formula & symmetry & system & theory & remark & result & measured \\
\hline
HgInSnO4 & Pmc21 & - & MACE-MPA-0 (machine-learned potential) & without LO-TO splitting & highest zone-center phonon frequency 574 cm⁻¹ & - \\
phenacite-type Ge3N4 & - & -1% biaxial strain in the (0001) plane & BLYP & - & hole mass (harmonic mean over directions) 1.794 m_e & - \\
Br3CsCu & P63/mmc & - & WC & - & net magnetic moment 0.10 μB per atom & - \\
CoSe & P63/mmc & at 3 GPa & PET-OMat-S (machine-learned potential) & - & volume 14.3 Å³ per atom & CoSe (P63/mmc) at ambient pressure: volume = 15.12 Å³/atom (diffraction) \\
MoTe2 & - & nanosheet, +1.5% uniaxial strain in its plane, at right angles to a shortest lattice vector, other dimensions held & DFT (LDA) & doubtful & density of states within about 0.2 eV of the Fermi level 0.219 states/eV per atom & - \\
BiO6Sr2Ta & I4/m & - & SevenNet-l3i5 (machine-learned potential) & - & formation energy -2.52 eV per atom & - \\
C2SnTi4Zn & P-6m2 & - & vdW-DF2 & - & volume 15.5 Å³ per atom & - \\
BaGa2H2 & P-3m1 & - & DFT-PBEsol & - & density of states within about 0.2 eV of the Fermi level 0.053 states/eV per atom & - \\
cubic O3SnSr & - & +2% uniaxial strain along [111] & DFT (LDA) & - & calculated band gap 0.65 eV & unstrained O3SnSr (Pnma): band gap = 3.93 eV \\
Mo2Se7Ta2Te & Pm & - & DFT-HSE06 & - & calculated band gap 0.00 eV & - \\
N2SnZn & R3m & -1% biaxial strain in the (0001) plane & r²SCAN+rVV10 & - & energy relative to the unstrained cell 2.917 meV/atom; mean in-plane stress, positive in tension -3.462 GPa & - \\
K2MnS2 & Ibam & +1.6% uniaxial strain along [100] & DFT (LDA) & doubtful & mean electron effective mass 3.60 electron masses & - \\